Simulation summary

rock-salt sodium iodide by DFT-PBEsol => lattice constant a 6.405 Å [measured: a = 6.473 Å (rocksalt, 298 K)]
manganese distannide (I4/mcm, #140) by r2SCAN+D4 => lattice constant a 6.697 Å, lattice constant c 5.544 Å [measured: a = 6.66 Å (tI12)]
triiron silicide (Fm3̄m, #225) by revPBE+D3 => lattice constant a 5.529 Å [measured: a = 5.67 Å (gupeiite)]
perrhenic anhydride (P2₁2₁2₁, #19) by vdW-DF-cx => lattice constant a 5.466 Å, lattice constant b 12.556 Å, lattice constant c 15.550 Å [measured: a = 5.448, b = 12.508, c = 15.196 Å (diffraction, on the paper's own axes)]
full-Heusler Co₂MnSi by PBE0 => lattice constant a 5.594 Å [measured: a = 5.64 Å (L2_1 Heusler, powder X-ray diffraction)]
Cs5P5Se12 (P-4) by DFT-PBE => lattice constant a 14.364 Å, lattice constant c 7.748 Å [measured: a = 13.968, c = 7.546 Å (292 K, diffraction)]
CeCu₂Si₂ (cerium copper silicide) (I4/mmm, #139) by B3LYP => lattice constant a 4.173 Å, lattice constant c 10.049 Å [measured: a = 4.102, c = 9.925 Å (ThCr2Si2 type, polycrystal, annealed sample, <200 ppm Fe, X-ray Guinier powder)]
orthorhombic VIr by B3LYP => lattice constant a 5.787 Å, lattice constant b 6.801 Å, lattice constant c 2.859 Å [measured: a = 5.791, b = 6.756, c = 2.796 Å (diffraction, on the paper's own axes)]
MnP-type iridium monosilicide by BLYP => lattice constant a 5.598 Å, lattice constant b 3.541 Å, lattice constant c 6.223 Å [measured: a = 5.546 Å (powder, on the paper's own axes)]
monoclinic zirconium(IV) oxide by r2SCAN+rVV10 => lattice constant a 5.128 Å, lattice constant b 5.233 Å, lattice constant c 5.290 Å, cell angle β 99.14 degrees [measured: a = 5.148, b = 5.203, c = 5.316 Å (on the paper's own axes)]
Co2Si (Pnma) by revTPSS => lattice constant a 4.797 Å, lattice constant b 3.679 Å, lattice constant c 6.952 Å [measured: a = 4.918, b = 3.738, c = 7.109 Å (diffraction, on the paper's own axes)]
B2 TiOs by MS2 => lattice constant a 3.069 Å [measured: a = 3.07 Å (CsCl type)]
rock-salt vanadium(III) nitride by r2SCAN+D3 => lattice constant a 4.128 Å [measured: a = 4.134 Å (NaCl type, stoichiometric composition, X-ray diffraction)]
TbB4 (P4/mbm) by rev-vdW-DF2 => lattice constant a 7.095 Å, lattice constant c 4.017 Å [measured: a = 7.13 Å (tetragonal)]
double perovskite Ba₂CoWO₆ by B3LYP => lattice constant a 8.201 Å [measured: a = 8.103 Å (diffraction)]
zinc-blende CuCl (F-43m) by LAK => lattice constant a 5.474 Å [measured: a = 5.41 Å (zincblende (B3), 298 K)]